Calculations on a slab cut parallel to the (110) plane of FeCo (thickness ~10 Å, Ru replacing the outermost Co atoms) with GGA-PBEsol yield a work function of 5.14 eV.
With r2SCAN+D3(BJ), we obtain for a sheet of WMoSSe3 [Pmn21] (3 layers) (remark: doubtful) an electron affinity of 3.80 eV.
With DFT-LDA, we obtain for an isolated sheet of rhombohedral ordered In0.5Ga0.5Se0.5Te0.5 [R3m, No. 160] (1-layer) (remark: doubtful) an ionization energy of 5.09 eV.
With GGA-PBEsol, we obtain for a slab cut parallel to the (110) plane of AuPt (thickness ~8 Å, Ti replacing the outermost Au atoms) a work function of 4.95 eV.
With GGA-PBE, we obtain for a Ga-on-Si substitution (next to 4 Si) in trigonal ordered Si0.5Ge0.5 [P-3m1, No. 164] (-1.2% (0001) epitaxial strain, dopant fraction 1/16) a substitution energy of 0.24 eV.
With PET-OMat-S (machine-learned potential), we obtain for the (001) surface of TaNi2 [I4/mmm] (7.8 Å film) a surface energy of 2.40 J/m2.
Calculations on a B-on-Si substitution (site 2 of 11) in monoclinic Ge3Si11 [Cm, No. 8] (1/22 substitution) with GGA-PBEsol (remark: doubtful) yield a calculated gap between filled and empty levels of 0.000 eV.
Measurements on YC2 (I4/mmm) find a formation enthalpy of -26 kcal/mol, or -0.376 eV/atom (298.15 K). Calculations on tetragonal YC2 with PET-OMat-S (machine-learned potential) yield an energy of formation of -0.29 eV/atom.
Calculations on a neutral F interstitial in LiBaF3 [Pm-3m] (40-atom cell, from the pure elements) with GGA-PBE yield a defect formation energy of 1.30 eV.
With PW91, we obtain for a neutral In monovacancy in trigonal ordered CuIn0.5Ga0.5O2 [P-3m1, No. 164] (pure-element reservoirs, 32-atom supercell) (remark: doubtful: it includes the strain energy of another functional's geometry) a defect formation energy of 5.49 eV.
With SevenNet-0 (machine-learned potential), we obtain for TaNbO5 [Pmc21] an energy of formation of -2.67 eV/atom.
With GGA-PBEsol, we obtain for the (010) surface of monoclinic HfO2 [P21/c] (5.2 Å film) an ionization energy of 3.86 eV.
With PET-MAD-S 1.6+D3(BJ) (machine-learned potential), we obtain for monoclinic ordered InTe0.5Se0.25S0.25 [Cm, No. 8] a bulk modulus of 28 GPa.
Calculations on a neutral O vacancy (next to 3 Cd and 1 Zn) in CdZnO2 [P3m1] (36-atom cell, from the pure elements) with r²SCAN yield a defect formation energy of 2.26 eV.
With vdW-DF-cx, we obtain for the (100) surface of Pd4S [P-421c] (10.4 Å film) (remark: doubtful: it includes the strain energy of another functional's geometry) a surface energy of 1.85 J/m2.
With GGA-PBE, we obtain for the (001) surface of TiAl4 [Immm] (7.0 Å film) a work function of 4.60 eV.
Measurements on CdTe (P63mc) find a band gap of 1.47 eV (film, UV-Vis absorption). Calculations on hexagonal CdTe with GGA-PBEsol yield a calculated band gap of 0.75 eV.
With GGA-PBEsol, we obtain for an O-on-N substitution (next to 1 C, 3 Hf, 1 N and 3 Zr) in trigonal HfZr3CN3 [P3m1, No. 156] (doped with 8.33% oxygen) a density of states within about 0.4 eV of the Fermi level of 0.252 states/eV per atom.
Calculations on a (110) slab of orthorhombic PdSn4 [Ccce, No. 68] (8.4 Å slab) with PET-OMat-S (machine-learned potential) yield a surface energy of 0.45 J/m2.
With MACE-MPA-0 (machine-learned potential), we obtain for a neutral C interstitial in Nb6CN2 [P-3m1] (36-atom cell, from the pure elements) a defect formation energy of -0.63 eV.
Calculations on trigonal ordered ScIn0.5Ga0.5O3 [P-3m1, No. 164] with GGA-PBEsol yield an elastic Debye temperature of 431.9 K.
Calculations on a (100) slab of tetragonal Cd3F2Br4 [I4/mmm, No. 139] (7.9 Å slab) with PET-MAD-S 1.6 (machine-learned potential) yield a surface energy of 0.13 J/m2.
Calculations on trigonal ordered Cd0.5Zn0.5S0.5Se0.5 [P3m1, No. 156] with PET-OMAD-S (machine-learned potential) yield a shear modulus (Hill average) of 21.34 GPa, a Young's modulus (Hill average) of 57.15 GPa, an elastic constant C11 of 84.24 GPa, an elastic constant C12 of 45.18 GPa, an elastic constant C13 of 41.15 GPa and an elastic constant C33 of 113.4 GPa.
When GaSe (phase not stated) is measured, the electron affinity is 3.35 eV. With r2SCAN+D3(BJ), we obtain for an isolated sheet of 2H beta-GaSe (N = 2 layers) an electron affinity of 3.65 eV.